Simulation summary

When In3AlN4 [Cm] is calculated with PBE, the calculated minimum direct band gap is 0.395 eV.
Experiment gives BaCu2S2 (α, Pnma) a band gap of 2.3 eV. When ThCr2Si2-type BaCu2S2 is calculated with GW (G₀W₀@PBE), the calculated minimum direct band gap is 0.909 eV.
When Al2LaO6Y [P-3m1] is calculated with optB88-vdW, the calculated minimum direct band gap is 3.651 eV.
When In0.5Al0.5P (alloy, F-43m) is measured, the smallest direct gap is 2.69 eV (film, 5 K). We ran LDA on ordered In0.5Al0.5P [R3m] (+2.4% [11-20] uniaxial strain) and found that its calculated minimum direct band gap is 1.299 eV.
In the lab, unstrained In0.5Ga0.5P (alloy, F-43m) shows a band gap of 1.85 eV (direct). We ran GW (G₀W₀@LDA) on ordered In0.5Ga0.5P [P3m1] (+0.8% (0001) biaxial strain) and found that its calculated minimum direct band gap is 0.957 eV.
We ran PBE on In2Al2P3As [Amm2] and found that its calculated minimum direct band gap is 1.298 eV.
Experimentally, MgO3Zn2 (alloy, P63mc) has a band gap of 3.99 eV (film, optical transmission). We ran mBJ on MgO3Zn2 [P6_3mc] and found that its calculated minimum direct band gap is 3.160 eV.
When AlN (wurtzite, P63mc) at ambient pressure is measured, the band gap is 6.2 eV (298 K). When wurtzite AlN [P63mc] (at 10 GPa) is calculated with HSE06@PBE, the calculated minimum direct band gap is 5.902 eV.